olivine Fe2SiSe4: theory against experiment

Band gap. Experiment gives 0.66 eV (olivine-type orthorhombic, diffuse reflectance spectroscopy). Calculations give 1.84 eV with HSE06 hybrid DFT, 0.49 eV with r2SCAN meta-GGA and 0.45 eV with r²SCAN+rVV10.